Simulation summary

Li4Mn3NiO8 (R-3m, #166) / WC (remark: not the ground state) / largest local magnetic moment (spin contribution): 2.030 μ_B
O7Tl4V2 (P-3m1, #164), +1% uniaxial deformation along [1-100] / PET-MAD-S 1.6 (machine-learned potential) / V/N: 18.4 Å3/atom [expt.: unstrained O7Tl4V2 (P-3m1): volume = 18.17 Å³/atom (293 K, diffraction)]
BrCsI2Sn perovskite (P4/mmm, #123), +0.75% isotropic strain within the (001) plane / rev-vdW-DF2 / energy difference ΔE with respect to the unstrained lattice: 0.714 meV atom⁻¹ / mean in-plane normal stress in the tension-positive convention: 0.321 GPa
Ti2V2CN (C2/m), +1% biaxial strain in the (001) plane, other dimensions held / DFT (r2SCAN) / mean NN distance: 2.034 Å / minimum distance from N to its nearest neighbors: 2.006 Å / maximum first-shell bond length around nitrogen: 2.083 Å
Ba2Hf3O9Pb (P4/mmm, #123), -1.5% isotropic strain within the (110) plane / PET-OMat-S (machine-learned potential) / energy difference ΔE with respect to the unstrained lattice: 6.693 meV atom⁻¹ / mean in-plane normal stress in the tension-positive convention: -5.018 GPa
O2Ti(B) (C2/m, #12), -3% isotropic strain within the (001) plane / DFT (LDA) / calculated minimum vertical band gap: 3.219 eV [expt.: unstrained TiO2 (anatase, I41/amd): smallest direct gap = 3.98 eV (experiment quoted from earlier work)]
InN3ScY (P3m1, #156), -0.8% isotropic strain within the (10-10) plane / DFT (PBEsol) / energy difference ΔE with respect to the unstrained lattice: 2.033 meV atom⁻¹ / mean in-plane normal stress in the tension-positive convention: -3.138 GPa
TaNbP2 (Pc), Pc order with 38% unlike pairs / PET-OMat-S (machine-learned potential) / enthalpy of formation: -0.96 eV/atom
BKN2Na2 (I4/mmm, #139) / HSE06@PBE / calculated minimum vertical band gap: 3.805 eV
GaIn2P3 (Cm, #8), chemically ordered, P1 / DFT (LDA) / enthalpy of formation: -0.26 eV/atom
HgSeTeZn (R3m, #160) / MACE-MPA-0 (machine-learned potential) / min. optical phonon freq. at Γ (imag. as negative): 27.82 cm⁻¹
KLiO6Ta2 (Cmmm, #65) / DFT (PBEsol) / a-axis length: 7.863 Å / lattice parameter b: 7.921 Å / lattice constant c: 3.963 Å / calculated density: 6.780 g/cm³ / mean NN distance: 2.116 Å